Simulation summary

With r2SCAN and r2SCAN+rVV10, we obtain for ordered Cd0.5Zn0.5Se (I-42d, #122) (remark: signs depend on the cell's orientation) an ionic contribution to the electro-optic coefficient r63 of -0.64 pm/V and an ionic contribution to the electro-optic coefficient r41 of -0.43 pm/V. With r2SCAN meta-GGA, we obtain for delafossite CuAlO2 (R-3m) an electron Fröhlich coupling constant of 0.930, an Eb (electron polaron) of 78 meV, a polaronic electron mass of 0.89 m_0, a hole Fröhlich coupling constant of 2.08, an E_bind of the hole polaron of 182 meV and an average LO phonon energy of 85 meV. With r2SCAN + SOC, we obtain for NbSe2Br2 (C2/m, #12) (remark: The undoped crystal's own electrons and holes change the coefficient by 10 μV/K or more up to 10¹⁹ per cm³ at 900 K, and the second set's often at heavier doping and lower temperature too. Those values, of which some even have their sign reversed, hang on the gap, and on giving electrons and holes the same relaxation time. r2SCAN usually makes a gap too narrow. HSE06 gives these bands a gap of 1.73 eV) a Seebeck coefficient α (undoped, direction of maximum σ, T = 600 K) of -998 uV/K, a Seebeck coefficient α (undoped, direction of maximum σ, T = 900 K) of -717 uV/K, an intrinsic Seebeck coefficient along the second most conductive axis at 600 K of 568 uV/K, an intrinsic Seebeck coefficient along the second most conductive axis at 900 K of 377 uV/K, an intrinsic thermopower along the third most conductive direction at 600 K of 419 uV/K and an intrinsic thermopower along the third most conductive direction at 900 K of 306 uV/K. Calculations on electrons in BaCu2S2 (Pnma) with r2SCAN + SOC yield a Seebeck coefficient at 300 K and a carrier concentration of 1e+18 cm⁻³ of -561 uV/K, a Seebeck coefficient at 300 K and a carrier concentration of 1e+19 cm⁻³ of -364 uV/K, a Seebeck coefficient at 300 K and a carrier concentration of 1e+20 cm⁻³ of -175 uV/K and a Seebeck coefficient at 300 K and a carrier concentration of 1e+21 cm⁻³ of -34 uV/K. Calculations on lithium orthogermanate (Cmcm, #63) (600 K) with r2SCAN meta-GGA yield a cubic anharmonic force as a percentage of the harmonic force at classical thermal displacements of 28, a four-phonon percentage of the total scattering rate of heat-carrying phonons of 11 and a percent of lattice heat conduction due to interband phonon tunneling of 19. With HSE06 + SOC, we obtain for holes in C4H12N12Na2O6 (C2/m) a Seebeck coefficient at 900 K and a carrier concentration of 1e+18 cm⁻³ of 770 uV/K, a Seebeck coefficient at 900 K and a carrier concentration of 1e+19 cm⁻³ of 571 uV/K, a Seebeck coefficient at 900 K and a carrier concentration of 1e+20 cm⁻³ of 373 uV/K and a Seebeck coefficient at 900 K and a carrier concentration of 1e+21 cm⁻³ of 172 uV/K. Calculations on Cu3TeS3Cl (R3m) (at 300 K) with r2SCAN meta-GGA yield a phonon frequency below which 50% of the heat is carried for a grain size of 100 nm of 34 1/cm and a phonon frequency below which 90% of the heat is carried for a grain size of 100 nm of 100 1/cm. Calculations on Ba2YAlO5 (P21/c, #14) (600 K) with r2SCAN meta-GGA yield a lattice contribution to the thermal conductivity parallel to a of 1.2 W/(m·K), a lattice thermal conductivity κl in the b direction of 1.4 W/(m·K) and a κ_lat (c axis) of 1.1 W/(m·K). With r2SCAN+rVV10, we obtain for silver(I) hydrosulfide (Aem2, #39) an isochoric specific heat capacity (298 K) of 0.402 J g⁻¹ K⁻¹. Calculations on cupric selenate (C2/c, #15) (300 K) with r2SCAN meta-GGA yield a lattice contribution to the thermal conductivity parallel to a of 8.2 W/(m·K), a lattice thermal conductivity κl in the b direction of 2.6 W/(m·K) and a κ_lat (c axis) of 5.8 W/(m·K). With HSE06 + SOC, we obtain for La3Ga4Cl (I4/mcm) an intrinsic Seebeck coefficient at 300 K of -4 uV/K, an intrinsic Seebeck coefficient at 600 K of -3 uV/K and an intrinsic Seebeck coefficient at 900 K of 1 uV/K. With r2SCAN+rVV10, we obtain for Ag3NbSe2S2 (Cmm2, #35) an average Ag vibrational frequency ωav of 88 1/cm, an average Nb vibrational frequency ωav of 217 1/cm, an average Se vibrational frequency ωav of 154 1/cm and an average S vibrational frequency ωav of 264 1/cm. With r2SCAN + SOC, we obtain for free holes in potassium metathioborate (R-3c, #167) a Seebeck coefficient at 900 K and a carrier concentration of 1e+18 cm⁻³ of 691 uV/K, a Seebeck coefficient at 900 K and a carrier concentration of 1e+19 cm⁻³ of 493 uV/K, a Seebeck coefficient at 900 K and a carrier concentration of 1e+20 cm⁻³ of 297 uV/K and a Seebeck coefficient at 900 K and a carrier concentration of 1e+21 cm⁻³ of 113 uV/K. With r2SCAN meta-GGA, we obtain for double perovskite barium indium tantalate (600 K) a median MFP of heat-carrying phonons of 5.5 nm, a median velocity of the phonons responsible for heat conduction of 2.9 km s⁻¹ and a median relaxation time τ of the heat carriers of 3.0 ps. With r2SCAN meta-GGA, we obtain for ScCuGe (P-62m, #189) a wavenumber shift per unit pressure of the highest-lying mode of 3.4 cm-1/GPa, a Grüneisen constant of the highest-frequency vibration of 1.34, a minimum mode Grüneisen parameter γ_min (ω ≥ 50 cm-1) of 1.2 and a volumetric elastic modulus of 113 GPa. Calculations on Fe2CoAl (Immm, #71) with DFT (PBEsol) yield a current-weighted carrier mean free path ℓ (300 K) of 11 nm and a net majority-spin polarisation of the electric current of 57 %. With HSE06 + SOC, we obtain for MgPtAu2O4 (P2/m, #10) an intrinsic S at T = 600 K (DOS scattering model) of 503 uV/K and an intrinsic S at T = 900 K (DOS scattering model) of 340 uV/K. Calculations on Ag2BiScSe4 (P2/m, #10) with r2SCAN + SOC (remark: The undoped crystal's own electrons and holes change the coefficient by 10 μV/K or more up to 10¹⁸ per cm³ at 600 K and up to 10¹⁹ at 900 K, and the second set's often at heavier doping and lower temperature too. Those values hang on the gap, and on giving electrons and holes the same relaxation time. r2SCAN usually makes a gap too narrow. HSE06 gives these bands a gap of 0.70 eV) yield a Seebeck coefficient α (undoped, direction of maximum σ, T = 300 K) of 458 uV/K, a Seebeck coefficient α (undoped, direction of maximum σ, T = 600 K) of 239 uV/K, a Seebeck coefficient α (undoped, direction of maximum σ, T = 900 K) of 166 uV/K, an intrinsic Seebeck coefficient along the second most conductive axis at 300 K of -537 uV/K, an intrinsic Seebeck coefficient along the second most conductive axis at 600 K of -314 uV/K and an intrinsic Seebeck coefficient along the second most conductive axis at 900 K of -144 uV/K. With r2SCAN meta-GGA, we obtain for Sr2VN3 (C2/c) an average on-site force constant of Sr of 105 N/m, an average on-site force constant of V of 626 N/m and an average on-site force constant of N of 217 N/m. With r2SCAN meta-GGA, we obtain for CdBe2Se3 (Fdd2, #43) (300 K) a phonon frequency below which 50% of the heat is carried of 33 1/cm and a phonon frequency below which 90% of the heat is carried of 108 1/cm. Calculations on C14H20Cl2N2Na2O7S2 (C2, #5) with r2SCAN and r2SCAN+rVV10 yield a maximum Pockels coefficient r_max of 0.82 pm/V, a maximum n³r of 3.61 pm/V and a max. EO figure of merit n³r/εr (εr parallel to the field) of 1.01 pm/V. Calculations on thorianite (thorium(IV) oxide) with r2SCAN meta-GGA yield a mean atomic volume of 14.7 Å3/atom. In the lab, it shows a volume of 14.63 Å³/atom (diffraction). Calculations on AuGe2S2 (C2/m, #12) with r2SCAN + SOC (remark: The undoped crystal's own electrons and holes change the coefficient by 10 μV/K or more up to 10²¹ per cm³ at 300 K, up to 10²¹ at 600 K and up to 10²¹ at 900 K, and the second set's often at heavier doping and lower temperature too. Those values hang on the overlap, and on giving electrons and holes the same relaxation time. r2SCAN can close a real gap. HSE06 gives these bands no gap) yield an intrinsic thermopower along the third most conductive direction at 300 K of 48 uV/K, an intrinsic thermopower along the third most conductive direction at 600 K of 69 uV/K and an intrinsic thermopower along the third most conductive direction at 900 K of 74 uV/K. With r2SCAN + SOC, we obtain for free holes in Y3AuO6 (P-1, #2) a (S²σ/τ)_max at T = 300 K of 11 ×10¹⁰ W/(m K² s), a (S²σ/τ)_max at T = 600 K of 19 ×10¹⁰ W/(m K² s) and a (S²σ/τ)_max at T = 900 K of 20 ×10¹⁰ W/(m K² s).